compound & symmetry & system & measured & theory & remark & result \\
\hline
Bi$_2$CF$_2$ & P$\bar{3}$m1 & on the lattice of Y2CF2 & - & PBEsol+SOC & - & calculated energy gap 0.00 eV \\
Ca2Ta2O7 & Fd-3m & +1.6% uniaxial strain along [111] & - & PET-MAD-S 1.6 (machine-learned potential) & - & E$_{strain}$ 2.606 meV atom⁻¹; uniaxial tensile stress (negative in compression) 4.127 GPa \\
CaRhIn & Pnma & - & a = 7.3, b = 4.331, c = 8.288 Å (cell quoted from ICSD entry 410841, on the paper's own axes) & r²SCAN & - & lattice parameter a 7.274 Å; lattice parameter b 4.364 Å; unit cell dimension c 8.240 Å; mass density 6.547 g/cm³; mean nearest-neighbor separation 2.843 Å \\
Cu$_3$VS$_4$ & I$\bar{4}$2m & - & Cu3VS4 (P-43m): band gap 1.55 eV (powder, optical spectroscopy) & r²SCAN & doubtful: the gap is so narrow that the bands may be crossed or inverted & calculated energy gap 0.11 eV \\
Ir$_4$Ni$_3$Ag & P$\bar{4}$m2 & - & - & PBEsol & - & E$_f$ 0.14 eV/atom \\
Pb4CdSeTe4 & I4/mmm & - & - & GFN1-xTB (tight binding) & - & volume per atom 29.4 A^3/atom \\
In$_7$As$_3$Bi$_4$ & R3m & - & - & PET-OMAD-S (machine-learned potential) & - & G$_H$ 15.83 GPa; Hill Young's modulus E$_H$ 42.05 GPa; C11 62.91 GPa; C12 29.93 GPa; C13 27.24 GPa; C33 73.32 GPa \\
perovskite KTaO$_3$ & - & +1% biaxial strain in the (110) plane & - & MACE-MPA-0 (machine-learned potential) & - & E$_{strain}$ 2.815 meV atom⁻¹; average in-plane stress (tensile positive) 3.397 GPa \\